When PtN2O2 (space group R-3m) (-1.2% uniaxial strain along [1-100]) is calculated with r2SCAN+D3(BJ) (remark: doubtful: two programs disagree under rev-vdW-DF2), the lattice parameter c is 23.66 Å. When GeI3 (space group R-3) (+1.5% biaxial strain in the (10-10) plane) is calculated with HSE06+D3, the lattice parameter c is 23.81 Å, the theoretical density is 3.939 g/cm^3, the ⟨d_NN⟩ is 2.502 Å, the shortest I–neighbor distance in the first coordination shell is 2.512 Å, the d_max from I to its first coordination shell is 2.514 Å and the lattice strain Δd/d_0 of the (10-10) planes is -0.567 %. When YCo5 (space group P6/mmm) (+1% uniaxial strain along [11-20]) is calculated with GGA-PBEsol, the lattice parameter c is 3.882 Å, the theoretical density is 8.077 g/cm^3, the ⟨d_NN⟩ is 2.454 Å, the shortest Co–neighbor distance in the first coordination shell is 2.378 Å, the d_max from Co to its first coordination shell is 2.439 Å and the average lateral strain is -0.323 %. In the lab, unstrained YCo5 (P6/mmm) shows a = 4.942, c = 3.976 Å (diffraction) and a density of 7.6 g/cm³ (X-ray density). When N (space group P63/mmc) (biaxial ε_∥ = +1%, (0001) plane) is calculated with HSE06+D3 (remark: doubtful: two programs disagree under rev-vdW-DF2), the lattice parameter c is 7.385 Å. Experimentally, unstrained N2 (β, P63/mmc) has a = 4.03, c = 6.57 Å. When Ni10CuPd (space group P-6m2) is calculated with GGA-PBEsol (remark: doubtful), the lattice parameter c is 24.29 Å. When BaCu2P2 (space group I4/mmm) (biaxial ε_∥ = +3.6%, (100) plane) is calculated with r²SCAN, the lattice parameter c is 12.46 Å, the theoretical density is 5.338 g/cm^3, the ⟨d_NN⟩ is 2.551 Å, the shortest Ba–neighbor distance in the first coordination shell is 3.422 Å, the d_max from Ba to its first coordination shell is 3.760 Å and the lattice strain Δd/d_0 of the (100) planes is -1.661 %. When WPtNi2Al4 (space group R3m) (uniaxial [11-20] strain of +1.5%) is calculated with r²SCAN, the lattice parameter c is 20.85 Å, the theoretical density is 9.390 g/cm^3, the ⟨d_NN⟩ is 2.511 Å, the shortest W–neighbor distance in the first coordination shell is 2.588 Å, the d_max from W to its first coordination shell is 3.051 Å and the average lateral strain is -0.507 %. When tetragonal MoGe2 (biaxial ε_∥ = +2.4%, (100) plane) is calculated with r²SCAN, the lattice parameter c is 8.388 Å, the theoretical density is 8.574 g/cm^3, the ⟨d_NN⟩ is 2.700 Å, the shortest Mo–neighbor distance in the first coordination shell is 2.717 Å, the d_max from Mo to its first coordination shell is 2.849 Å and the lattice strain Δd/d_0 of the (100) planes is -1.320 %. In the lab, unstrained MoGe2 (β, I4/mmm) shows a = 3.313, c = 8.195 Å (X-ray diffraction). In the lab, unstrained MoGe2 (β, MoSi2 type, I4/mmm) shows a density of 8.91 g/cm³ (calculated from X-ray cell). When InBi (space group P-6m2) is calculated with r²SCAN (remark: doubtful: the k-mesh, or the interpolation on it, may be too coarse), the lattice parameter c is 5.962 Å. When FeCo8 (space group I4/mmm) (uniaxial [100] strain of -0.8%) is calculated with GGA-PBEsol, the lattice parameter c is 3.484 Å, the theoretical density is 9.309 g/cm^3, the ⟨d_NN⟩ is 2.422 Å, the shortest Co–neighbor distance in the first coordination shell is 2.407 Å, the d_max from Co to its first coordination shell is 2.496 Å and the average lateral strain is 0.235 %. We ran r²SCAN on Sr2NiAg (space group P63/mmc) (remark: doubtful: two programs disagree under PBEsol) and found that its lattice parameter c is 15.66 Å. When ScAgSe2 (space group P-3m1) (biaxial ε_∥ = +0.75%, (10-10) plane) is calculated with HSE06, the lattice parameter c is 6.724 Å, the theoretical density is 5.834 g/cm^3, the ⟨d_NN⟩ is 2.757 Å, the shortest Ag–neighbor distance in the first coordination shell is 2.875 Å, the d_max from Ag to its first coordination shell is 2.910 Å and the lattice strain Δd/d_0 of the (10-10) planes is -0.625 %. Experimentally, unstrained ScAgSe2 (orthorhombic, AgErSe2 type, P212121) has a density of 5.33 g/cm³ (X-ray density). When NaRhBr6 (space group R-3) is calculated with r²SCAN (remark: doubtful), the lattice parameter c is 16.98 Å. We ran r²SCAN on CaSb (space group P63/mmc) (+1.5% biaxial strain in the (0001) plane) (remark: doubtful: the k-mesh, or the interpolation on it, may be too coarse) and found that its lattice parameter c is 6.532 Å, its theoretical density is 4.018 g/cm^3, its ⟨d_NN⟩ is 3.248 Å, its shortest Ca–neighbor distance in the first coordination shell is 3.248 Å, its d_max from Ca to its first coordination shell is 3.248 Å and its lattice strain Δd/d_0 of the (0001) planes is -0.496 %. When orthorhombic V2O5 (space group Pmmn) is calculated with r2SCAN+D3(BJ) (remark: doubtful), the lattice parameter c is 4.272 Å. Measurements on it find a = 11.51, c = 4.37 Å (single crystal, on the paper's own axes). We ran r2SCAN+D3(BJ) on Sb8S9 (space group R-3m) (uniaxial [1-100] strain of -2.4%) and found that its lattice parameter c is 97.15 Å, its theoretical density is 4.930 g/cm^3, its ⟨d_NN⟩ is 2.700 Å, its shortest S–neighbor distance in the first coordination shell is 2.626 Å, its d_max from S to its first coordination shell is 2.892 Å and its average lateral strain is 0.953 %. When NaBeAs (space group P63/mmc) (+2% biaxial strain in the (10-10) plane) is calculated with r²SCAN, the lattice parameter c is 9.066 Å, the theoretical density is 3.064 g/cm^3, the ⟨d_NN⟩ is 2.514 Å, the shortest As–neighbor distance in the first coordination shell is 2.200 Å, the d_max from As to its first coordination shell is 2.228 Å and the lattice strain Δd/d_0 of the (10-10) planes is -0.514 %. In experiments on unstrained NaBeAs (Ni2In type, P63/mmc), the density is 3.16 g/cm³ (directly measured density). In experiments on unstrained NaBeAs (P63/mmc), a = 3.82, c = 8.948 Å (diffraction). We ran r²SCAN on Hg3PbS2Se2 (space group Cmm2) (remark: doubtful: two programs disagree under PBEsol) and found that its lattice parameter c is 5.510 Å. We ran GGA-PBEsol on Ba2IrCuO6 (space group I4/m) (biaxial ε_∥ = +1%, (100) plane) and found that its lattice parameter c is 8.767 Å, its theoretical density is 7.829 g/cm^3, its ⟨d_NN⟩ is 2.111 Å, its shortest Ba–neighbor distance in the first coordination shell is 2.744 Å, its d_max from Ba to its first coordination shell is 3.125 Å and its lattice strain Δd/d_0 of the (100) planes is -0.461 %. When ordered InO3Br0.5Cl0.5 (space group R3m) is calculated with HSE06 (remark: doubtful: two programs disagree under PBEsol), the lattice parameter c is 18.08 Å. When MgPd5Al4 (space group P4/mmm) (biaxial ε_∥ = -3%, (100) plane) is calculated with r²SCAN, the lattice parameter c is 15.10 Å, the theoretical density is 7.722 g/cm^3, the ⟨d_NN⟩ is 2.623 Å, the shortest Mg–neighbor distance in the first coordination shell is 2.753 Å, the d_max from Mg to its first coordination shell is 3.190 Å and the lattice strain Δd/d_0 of the (100) planes is 4.312 %. When stannite Cu2HgSnS4 (uniaxial [100] strain of -3%) is calculated with r²SCAN, the lattice parameter c is 11.06 Å, the theoretical density is 5.622 g/cm^3, the ⟨d_NN⟩ is 2.352 Å, the shortest Cu–neighbor distance in the first coordination shell is 2.302 Å, the d_max from Cu to its first coordination shell is 2.304 Å and the average lateral strain is 1.236 %. In experiments on unstrained Cu2HgSnS4 (stannite, I-42m), a = 5.576, c = 10.871 Å (300 K). In experiments on unstrained Cu2HgSnS4 (tetragonal, I-42m), the density is 5.66 g/cm³ (X-ray density). When kesterite-type Cu2ZnSnS4 (biaxial ε_∥ = +2.4%, (110) plane) is calculated with HSE06, the lattice parameter c is 11.13 Å, the theoretical density is 4.385 g/cm^3, the ⟨d_NN⟩ is 2.364 Å, the shortest Sn–neighbor distance in the first coordination shell is 2.425 Å and the d_max from Sn to its first coordination shell is 2.438 Å. When unstrained Cu2ZnSnS4 (kesterite, I-4) is measured, a = 5.43, c = 10.845 Å (300 K) and the density is 4.56 g/cm³. When ZrTaRu2 (space group P4/mmm) (-1.2% uniaxial strain along [100]) is calculated with r²SCAN, the lattice parameter c is 6.681 Å, the theoretical density is 11.98 g/cm^3, the ⟨d_NN⟩ is 2.744 Å, the shortest Ru–neighbor distance in the first coordination shell is 2.711 Å, the d_max from Ru to its first coordination shell is 3.566 Å and the average lateral strain is 0.367 %.